ScGaAlN$_3$ (scandium gallium aluminum nitride) (Imm2, orthorhombic); hybrid DFT (HSE06); theoretical smallest direct gap: 3.334 eV
L12 Ni$_3$Fe (Pm$\bar{3}$m, cubic), neutral vacancy on the Ni sublattice, supercell size: 32 atoms, chemical potential limit: Ni-rich; DFT (PBEsol); formation energy: 1.88 eV
SnPb$_3$Se$_4$ (tin lead selenide) (Pm$\bar{3}$m, cubic); DFT (PBE); volume: 29.4 Å³ per atom
CsMn2P2 (I4/mmm); revPBE; density of states within about 0.2 eV of the Fermi level: 0.607 states/eV per atom; spin polarisation near the Fermi level: -66.11 %; largest spin moment on one atom: 1.841 μB; vs experiment: ordered moment 2.94 μB (for Mn, 3.5 K, neutron powder diffraction)
In$_2$Ga$_4$As$_5$Sb (P3m1, trigonal), Si substitutional on As (site 3 of 5), x_Si = 20%; DFT (r2SCAN); theoretical gap between filled and empty levels: 0.000 eV
ordered Si$_{0.5}$Ge$_{0.5}$ (Pnma, orthorhombic); DFT (PBE); lattice constant a: 6.530 Å; lattice constant b: 3.946 Å; lattice constant c: 6.845 Å
Hf$_2$Zr$_2$N$_3$ (hafnium zirconium nitride) (R3m, rhombohedral), O substitutional on N (next to 6 Hf), substituted fraction x = 1/12; DFT (PBEsol) (remark: doubtful); density of states within about 0.4 eV of the Fermi level: 0.422 states/eV per atom
(110)-oriented Heusler MnNi$_2$Al surface, t$_{film}$ = 6.1 Å; CHGNet 0.3.0 (machine-learned potential); surface energy: 1.19 J/m²
La$_4$HfZr$_3$O$_{14}$ (lanthanum hafnium zirconium oxide) (R$\bar{3}$m, rhombohedral); DFT (PBEsol); electron effective mass: 0.95 electron masses
ordered Sn$_{0.5}$Si$_{0.5}$ (Imm2, orthorhombic); hybrid DFT (HSE06); theoretical band gap: 0.38 eV
Ta-W-Co compound TaWCo$_6$ (P$\bar{6}$m2, hexagonal), Pt substitutional on Co (site 1 of 2), x_Pt = 5.56%; DFT (PBEsol); density of states within about 0.4 eV of the Fermi level: 0.879 states/eV per atom; spin polarisation near the Fermi level: -5.38 %; net spin moment of the cell: 3.28 μB; largest spin moment on one atom: 0.264 μB
In$_9$AlGa$_2$N$_{12}$ (indium aluminum gallium nitride) (P31m, trigonal); DFT (LDA); formation energy: -0.37 eV per atom